Calculated properties

We ran LDA on beta-tin [No. 141] (-1% biaxial strain in the (110) plane) and found that its mean atomic volume is 26.4 Å3/atom. In experiments on unstrained Sn (I41/amd), the volume is 27.05 Å³/atom (diffraction).